According to SevenNet-0 (machine-learned potential), W3Ta in Pmm2, No. 25 has a bulk modulus of 294 GPa. At the PBEsol level, ordered LiGe0.5Si0.5S2 in Fmm2, No. 42 shows a bulk modulus of 38 GPa. At the PBEsol level, ordered EuHf0.5Zr0.5P2 in P2/m, No. 10 (remark: not the ground state) shows a bulk modulus of 96 GPa. According to PBEsol, V2SiSb3 in P-4m2, No. 115 has a bulk modulus of 118 GPa. According to PET-OMat-S (machine-learned potential), Ti2Pt2AlSb in I-42d, No. 122 has a bulk modulus of 137 GPa. At the WC level, Ti2MoRu in Fm-3m, No. 225 shows a bulk modulus of 209 GPa. At the SevenNet-0 (machine-learned potential) level, Mn3HgS3Te in Pmm2, No. 25 (remark: not the ground state) shows a bulk modulus of 52 GPa. According to PBEsol, cubic Laves phase NbCr2 has a bulk modulus of 248 GPa. Measurements on it find a bulk modulus of 229.4 GPa (experiment quoted from Chu et al. 1995).